First-principles data

formula	space group	system	measured	functional	calculated electronic band gap [eV]
Se4SnZr	-	sheet, +1.6% biaxial strain in its plane	-	r2SCAN meta-GGA	0.0
AuPdSn2	P3m1	-	-	optB88-vdW	0.0
MgCdSn2O6	R3	-	-	r2SCAN meta-GGA	2.3
Al4C6Zr3	R-3m, no. 166	-	-	DFT (PBEsol)	0.0
CsGe2I6Rb	P4/mmm, no. 123	at 2 GPa	-	WC	0.0
ZrTi2N3	P-3m1	+0.75% uniaxial strain along [0001]	-	DFT (PBE)	0.0
zinc-blende copper(I) chloride	-	started as R3m	band gap 3.4 eV (direct)	GW (G₀W₀@PBE)	1.7
tetragonal STO	-	-	band gap 3.26 eV (perovskite, single crystal, 3 K, optical absorption)	DFT (PBE)	1.9
zinc-blende boron phosphide	F-43m, no. 216	+2.25% biaxial strain in the (001) plane	unstrained BP (F-43m): band gap 2.1 eV (indirect)	DFT-LDA	0.8
ordered Ga0.5Al0.5As	P3m1, no. 156	P3m1 order with 17% unlike pairs	-	HSEsol	1.6
tin triphosphide (SnP3)	R-3m, no. 166	at 4 GPa	-	WC	0.0
alpha-silicon nitride	P31c, no. 159	+2.4% biaxial strain in the (11-20) plane, other dimensions held	unstrained Si3N4 (P31c): optical gap 5.6 eV (powder, diffuse reflectance edge)	HSE06@PBE	5.9